rhombohedral MgScS2 (#166)
functional: PBEsol
cell volume per atom: 17.2 A^3/atom

orthorhombic ScVO4 (#63), Nb substitutional on vanadium (Nb_{V}), 1 out of 6
functional: LDA
computed largest eigenvalue gap in the neighborhood of the Fermi level: 2.988 eV
computed gap between the highest occupied and lowest unoccupied levels: 2.988 eV
measured: undoped ScVO4 (I41/amd): optical gap 3.49 eV (77 K, lowest band of the luminescence excitation spectrum)

orthorhombic Cd2HgS2Se (#44)
functional: HSE06
computed direct gap Eg,dir: 1.150 eV

monoclinic Mg2SnZnO4 (#6), Al substitutional on Sn (AlSn), 1 out of 4
functional: r²SCAN+D3(BJ)-ATM
substitution energy E_sub: -3.84 eV

orthorhombic HgZn4S4Se (#44), (100) face, 7.8 Å thick film
functional: HSE06
computed E_gap: 2.49 eV

tetragonal FeCo5Al4 (#123), (110) face, 4.0 Å thick film
functional: PBEsol
mean density of states in a window of roughly ±0.2 eV centred on EF: 1.307 states/eV per atom
spin polarisation in the vicinity of the Fermi level: -52.46 %
maximum local spin moment: 2.712 μB

rhombohedral NiRhF6 (#148), (10-10) face, 4.3 Å thick film
functional: r²SCAN+rVV10
remark: doubtful: the gap is so narrow that the bands may be crossed or inverted
computed E_gap: 0.06 eV

monoclinic CuAsF5 (#15), atomically thin sheet, 2L
functional: r²SCAN+D4
remark: not the ground state
electron affinity (EA): 6.92 eV

cotunnite HfO2 (Pnma)
functional: DD-PBE0
computed largest eigenvalue gap in the neighborhood of the Fermi level: 5.190 eV
computed gap between the highest occupied and lowest unoccupied levels: 5.190 eV
measured: HfO2 (monoclinic, P21/c): band gap 5.8 eV

orthorhombic CaAuIn (#62), Pb substitutional on In (PbIn), 12.5% Pb substitution
functional: LDA
mean density of states in a window of roughly ±0.4 eV centred on EF: 0.470 states/eV per atom

monoclinic Ag2Cr2O7 (#12), vanadium substitutional on Cr, 1 out of 6
functional: RS-DDH
computed largest eigenvalue gap in the neighborhood of the Fermi level: 1.197 eV
computed gap between the highest occupied and lowest unoccupied levels: 0.000 eV

trigonal MgCdZn4O6 (#143), neutral Cd self-interstitial (Cd_{i}), relative to the pure elements, supercell of 36 atoms
functional: PBEsol
ΔEf: 3.69 eV

rhombohedral Au4AlP10 (#160), neutral Au vacancy defect (VAu) (4-fold site), relative to the pure elements, supercell of 30 atoms
functional: PBEsol
ΔEf: 1.36 eV

YPtAg (Cmcm), (010) surface, 19.0 Å film
functional: r²SCAN+SOC
surface energy γ: 1.60 J/m2

rhombohedral Ga2Al3N5 (#160), neutral N vacancy defect (VN) (site 3 of 5), supercell size: 40 atoms
functional: PBEsol
remark: doubtful
total spin moment ms of the cell: 0.125 μB
maximum local spin moment: 0.008 μB

Al2SSe2 (Imm2), neutral S vacancy, 45-atom cell, from the pure elements
functional: MS-B86bl
remark: doubtful: it includes the strain energy of another functional's geometry
ΔEf: 2.23 eV

NiAlS2 (I-42d), (110) surface, 5.5 Å film
functional: LDA
magnetic moment per atom: 0.24 Bohr magnetons per atom

tetragonal InSn2 (#139), (001) face, 7.4 Å thick film
functional: r2SCAN
work function φ: 4.05 eV

monoclinic Tl2TeCl2Br4 (#12)
functional: PET-MAD-S 1.6 (machine-learned potential)
heat of formation: -0.89 eV per atom

Ir2Ni5Ga (Fmmm), (110) surface, 8.3 Å film
functional: HSE12s
remark: doubtful: it includes the strain energy of another functional's geometry
surface energy γ: 1.90 J/m2

Sc4Pt2AgCu (R-3m), neutral Pt vacancy, 32-atom cell, from the pure elements
functional: MACE-MPA-0 (machine-learned potential)
ΔEf: 3.32 eV

tetragonal MgCdHg2Se4 (#121), Tl substitutional on Cd (TlCd), 1 out of 4
functional: r²SCAN+D3(BJ)
computed largest eigenvalue gap in the neighborhood of the Fermi level: 0.372 eV
computed gap between the highest occupied and lowest unoccupied levels: 0.000 eV

Nb5W4Al (P4/mmm), (101) surface, 9.5 Å film
functional: r2SCAN
mean NN distance: 2.698 Å
extent of the slab's atomic coordinates along the surface normal: 8.945 Å
shortest nearest-neighbor distance: 2.606 Å

monoclinic Ti3Ni4Ge2Si2 (#12), Au substitutional on Ni (AuNi), 1 out of 12
functional: r2SCAN
length of lattice vector a: 7.407 Å
cell length b: 12.37 Å
unit-cell edge length c: 3.752 Å
average nearest-neighbor distance at the 10-coordinate dopant site: 2.626 Å
lattice volume change on a per-atom basis: 2.188 %